First-principles data

formula & symmetry & theory & result & expt. \\
\hline
akimotoite (MgSiO$_3$) & R$\bar{3}$ & r2SCAN & electronic part of the relative permittivity (ε$_{el}$) 3.00; wavenumber of the lowest optical phonon at the Γ point 292 1/cm; ω$_{max}$(Γ) with LO–TO splitting 950 1/cm; wavenumber of the lowest infrared-active vibration 336 1/cm; static birefringence Δn(0) 0.02 & MgSiO3 (Pbca): electronic permittivity = 2.76 (along a, 60 K, polarised infrared reflectance) \\
monoclinic Sr$_2$Ti$_3$O$_8$ & C2/m & r2SCAN & electronic part of the relative permittivity (ε$_{el}$) 4.35; wavenumber of the lowest optical phonon at the Γ point 48 1/cm; ω$_{max}$(Γ) with LO–TO splitting 744 1/cm & - \\
tetragonal MgZnSi$_2$P$_4$ & I$\bar{4}$ & r2SCANh & electronic part of the relative permittivity (ε$_{el}$) 8.17; wavenumber of the lowest optical phonon at the Γ point 116 1/cm; ω$_{max}$(Γ) with LO–TO splitting 522 1/cm & - \\
rhombohedral KTbO$_2$ & R$\bar{3}$m & r2SCANh & electronic part of the relative permittivity (ε$_{el}$) 3.28; wavenumber of the lowest optical phonon at the Γ point 101 1/cm; ω$_{max}$(Γ) with LO–TO splitting 528 1/cm & - \\
monoclinic Cu$_2$ZnSiSe$_2$S$_2$ & C2 & r2SCAN & electronic part of the relative permittivity (ε$_{el}$) 7.48 & - \\
tetragonal AgMg$_2$GaS$_4$ & I$\bar{4}$2m & r2SCANh & electronic part of the relative permittivity (ε$_{el}$) 4.58; wavenumber of the lowest optical phonon at the Γ point 62 1/cm; ω$_{max}$(Γ) with LO–TO splitting 416 1/cm & - \\
perovskite CaPbO$_3$ & - & r2SCAN & electronic part of the relative permittivity (ε$_{el}$) 5.42; wavenumber of the lowest optical phonon at the Γ point -15 1/cm; ω$_{max}$(Γ) with LO–TO splitting 623 1/cm & - \\
rhombohedral Mg$_3$WO$_6$ & R$\bar{3}$ & r2SCAN+U & electronic part of the relative permittivity (ε$_{el}$) 3.75; wavenumber of the lowest optical phonon at the Γ point 101 1/cm; ω$_{max}$(Γ) with LO–TO splitting 862 1/cm; wavenumber of the lowest infrared-active vibration 101 1/cm; static birefringence Δn(0) 0.826 & - \\
trigonal Cd(OH)$_2$ & P$\bar{3}$m1 & r2SCAN & electronic part of the relative permittivity (ε$_{el}$) 3.24 & - \\
monoclinic Cu$_2$CdSiSe$_2$S$_2$ & C2 & r2SCAN & electronic part of the relative permittivity (ε$_{el}$) 7.55; wavenumber of the lowest optical phonon at the Γ point 54 1/cm; ω$_{max}$(Γ) with LO–TO splitting 509 1/cm & - \\